Computed values

According to GGA-PBEsol, tetragonal Ge5SnN8 (I-4, No. 82) has an incompressibility of 169 GPa. At the MACE-MPA-0 (machine-learned potential) level, rhombohedral AlTaCSi (R3m, No. 160) shows an incompressibility of 136 GPa. According to SevenNet-l3i5 (machine-learned potential), rock-salt hafnium nitride has an incompressibility of 259 GPa. In the lab, it shows a bulk modulus of 260 GPa. According to GGA-PBEsol, hexagonal WGe (P-6m2, No. 187) has an incompressibility of 215 GPa. At the GGA-PBEsol level, trigonal ZrNb2CN2 (P3m1, No. 156) shows an incompressibility of 301 GPa. According to DFT-LDA, hexagonal K3Cl2I (P-6m2, No. 187) has an incompressibility of 20 GPa. According to GGA-PBEsol, tetragonal Mn6CuAlC2 (P4/mmm, No. 123) has an incompressibility of 201 GPa. At the PET-OMat-S (machine-learned potential) level, rhombohedral AlBNSb (R3m, No. 160) shows an incompressibility of 105 GPa. According to MACE-MPA-0 (machine-learned potential), monoclinic CuSbSe2O8 (Pm, No. 6) has an incompressibility of 28 GPa. According to MACE-MPA-0 (machine-learned potential), monoclinic CdCo3O4 (Pm, No. 6) (remark: not the ground state) has an incompressibility of 135 GPa. At the PET-OMat-S (machine-learned potential) level, trigonal CdMg2Bi2 (P-3m1, No. 164) shows an incompressibility of 38 GPa. According to r²SCAN, tetragonal TiSF2 (P4/mmm, No. 123) has an incompressibility of 105 GPa. At the rSCAN level, B1 aluminum nitride shows an incompressibility of 280 GPa. Experimentally, it has a bulk modulus of 295 GPa (powder, diamond anvil cell equation of state). According to r²SCAN, GeCuPF (P4/mmm) has an incompressibility of 89 GPa. At the GGA-PBE level, tetragonal LiLaAg2 (P4/mmm, No. 123) shows an incompressibility of 40 GPa. At the PET-OMat-S (machine-learned potential) level, CsCl-type ruthenium aluminide (at the lattice parameters of RuSi) shows an incompressibility of 263 GPa. Experiment gives unstrained RuAl (Pm-3m) a bulk modulus of 208 GPa (polycrystal, experimental column of Table 8). At the GGA-PBEsol level, hexagonal TiSiC2 (P63mc, No. 186) shows an incompressibility of 187 GPa. At the GGA-PBEsol level, rhombohedral GaBN2 (R3m, No. 160) shows an incompressibility of 246 GPa. At the SevenNet-l3i5 (machine-learned potential) level, tetragonal CoNi3Sn8 (P4/mmm, No. 123) shows an incompressibility of 79 GPa. According to GFN1-xTB (tight binding), beta-tin germanium (I41/amd, No. 141) has an incompressibility of 102 GPa. Experimentally, Ge (diamond, Fd-3m) has a bulk modulus of 75 GPa (300 K). According to GGA-PBE, InSc2N3 (P-3m1) has an incompressibility of 186 GPa. According to GFN1-xTB (tight binding), orthorhombic SiGe (Imm2, No. 44) has an incompressibility of 77 GPa. According to GGA-PBE, cubic Mg7Ta (Fm-3m, No. 225) has an incompressibility of 53 GPa. At the PET-MAD-S 1.6 (machine-learned potential) level, orthorhombic HfTiW2Mo2 (Imm2, No. 44) shows an incompressibility of 176 GPa. According to Stillinger-Weber (force field), trigonal HgZnSe2 (P3m1, No. 156) has an incompressibility of 59 GPa. At the MACE-MPA-0 (machine-learned potential) level, trigonal AuCuSn2 (P-3m1, No. 164) shows an incompressibility of 70 GPa. According to PET-MAD-S 1.6+D3(BJ) (machine-learned potential), monoclinic PbGeF8 (C2/m, No. 12) has an incompressibility of 46 GPa. At the GFN1-xTB (tight binding) level, trigonal SnSi2Ge3 (P3m1, No. 156) shows an incompressibility of 69 GPa. At the GGA-PBE level, zinc-blende HgSe (F-43m) shows an incompressibility of 43 GPa. In the lab, it shows a bulk modulus of 53.8 GPa. At the GGA-PBEsol level, cubic NaBi3 (Pm-3m, No. 221) shows an incompressibility of 46 GPa. At the MACE-MPA-0 (machine-learned potential) level, tetragonal Al2Co (I4/mmm, No. 139) shows an incompressibility of 156 GPa. At the PBEsol+D3(BJ) level, B2PAs (P-4m2) shows an incompressibility of 162 GPa.